Calculated properties

DFT-PBEsol predicts that Ca2Ag [#140] has a formation energy of -0.22 eV per atom.
AM05 predicts that CeNiAl [P-62m] (remark: doubtful: the average over energy may be far from the value at the Fermi level itself, and can even change the other way) has a N(E) within ~0.2 eV of EF of 1.491 states/eV per atom.
MACE-MPA-0 (machine-learned potential) gives Ta2Mn3Al [#65] (biaxially strained by +1.2% in the (001) plane) a mean atomic volume of 14.1 Å^3/atom.
PET-OMat-S (machine-learned potential) gives Au2SnBi [#164] a mean atomic volume of 25.2 Å^3/atom.
r2SCAN+rVV10 predicts that CBrN [R3m] has a hole effective mass mh* harmonically averaged over directions of 1.551 m_e.
Experimentally, SiO2 (P3121) has a formation enthalpy of -910.9 kJ/mol, or -3.147 eV/atom (298 K, Kubaschewski thermochemical tables). DFT (LDA) gives pyrite-type silicon dioxide (remark: doubtful: it includes the strain energy of another functional's geometry) a formation energy of -2.81 eV per atom.
rev-vdW-DF2 gives HfSnPtTe6 [#156] (at 4.5 GPa) a N(E) within ~0.2 eV of EF of 0.471 states/eV per atom.
DFT-PBEsol predicts that CaTiIrAl [P4/nmm] (remark: without LO-TO splitting) has a highest Γ-point phonon frequency of 346 1/cm.
When VAu4 (I4/m) is measured, the saturation moment per atom is 0.2 μB (0 K, approximate value, ordered alloy). vdW-DF2 predicts that VAu4 [#87] (all spins aligned parallel) has a magnetization M of 0.33 μB per atom.
DFT-r2SCAN predicts that BiTiO3 [#167] has a mean atomic volume of 12.1 Å^3/atom.
r2SCAN+rVV10 gives SnTe (tin(II) telluride) [#62] (biaxially strained by +1.6% in the (100) plane) a ΔE vs. the undeformed cell of 3.484 meV per atom and an average of the two in-plane principal stresses (tension taken as positive) of 1.049 GPa.
DFT (LDA) gives CsCuAs [#12] (biaxially strained by -1.5% in the (100) plane) a computed VBM–CBM gap of 0.00 eV.
DFT-r2SCAN predicts that Sc2Ga3 [#71] (biaxially strained by +1% in the (100) plane) has a lattice constant a of 3.867 Å, a b of 5.763 Å, a c-axis lattice parameter of 8.507 Å, a ρ_calc of 5.239 g cm⁻³, an average distance from each atom to its closest neighbor of 2.667 Å and a d_min(Ga–first shell) of 2.475 Å.
DFT-PBEsol predicts that La2Ir3NiP4 [#115] ([110], [001] shear strain component = +1.2%) has a computed VBM–CBM gap of 0.00 eV.
r2SCAN+D3(BJ) predicts that Ge2H6O2Te [#63] has a formation energy of 0.01 eV per atom.
DFT-r2SCAN predicts that Ba6Zn2CdIn3 [#71] has a computed VBM–CBM gap of 0.00 eV.
DFT-PBEsol gives FePt8 [#139] a magnetization M of 0.55 μB per atom.
DFT-r2SCAN gives MgZn6Te7 [#160] (biaxially strained by +2.25% in the (11-20) plane, cell otherwise fixed) an effective mass of electrons of 0.11 m_e.
PET-MAD-S 1.6 (machine-learned potential) predicts that NaSrRhF6 [P312] (remark: without LO-TO splitting) has a highest Γ-point phonon frequency of 524 1/cm.
DFT (LDA) gives Zn3InAlSe6 [#146] (biaxially strained by +1.5% in the (0001) plane) an effective mass of electrons of 0.12 m_e.
N12 predicts that Li4UO5 [#87] (biaxially strained by +2.25% in the (001) plane) has a mean atomic volume of 10.1 Å^3/atom.
TASK predicts that C4H6N2O4 [#2] (at 1 GPa) (remark: doubtful) has a hole effective mass mh* harmonically averaged over directions of 3.275 m_e.
PBEsol+SOC gives VSe (vanadium monoselenide) [#63] a largest atomic spin magnetic moment of 2.077 μ_B and a largest single-atom μ_orb (magnitude) of 0.007 μ_B.
DFT-r2SCAN gives Sr3Ta2O3S4 [#173] a mean atomic volume of 20.8 Å^3/atom.
DFT-PBEsol predicts that Pb5SnS3Te3 [#156] (under uniaxial strain of -2.4% in the [0001] direction) (remark: doubtful: the gap is so narrow that the bands may be inverted) has an effective mass of electrons of 0.14 m_e.
N12 predicts that Ca4ZnPb2 [#166] (remark: without LO-TO splitting) has a highest Γ-point phonon frequency of 182 1/cm.
DFT-PBEsol predicts that Ti2In3 [#83] (remark: without LO-TO splitting) has a highest Γ-point phonon frequency of 242 1/cm.
DFT-PBEsol predicts that Ga2AlAs2P [P3m1] has a hole effective mass mh* harmonically averaged over directions of 0.180 m_e, a Hill shear modulus of 43.65 GPa, an E_Hill of 109.7 GPa, an elastic stiffness coefficient c11 of 139.3 GPa and an elastic stiffness coefficient c12 of 49.45 GPa.
DFT-PBEsol gives H4MnNBr3 [#173] (remark: not the ground state) a mean atomic volume of 17.4 Å^3/atom.
SevenNet-l3i5 (machine-learned potential) gives Cu2ZnZrSe3Te [#8] a Hill shear modulus of 14.54 GPa, an E_Hill of 39.33 GPa, a ν (Hill average) of 0.352, a longitudinal wave velocity of the polycrystalline aggregate of 3.346 km s⁻¹, a transverse wave speed cT in a polycrystalline solid of 1.599 km s⁻¹ and a Debye temperature from elastic constants of 186.5 K.
r2SCAN+D3(BJ) gives VTiMoS6 [#156] (remark: doubtful: the average over energy may be far from the value at the Fermi level itself, and can even change the other way) a N(E) within ~0.2 eV of EF of 0.254 states/eV per atom.
DFT-PBEsol predicts that Ba2Pt3CuSn4 [#115] has a mean atomic volume of 23.5 Å^3/atom.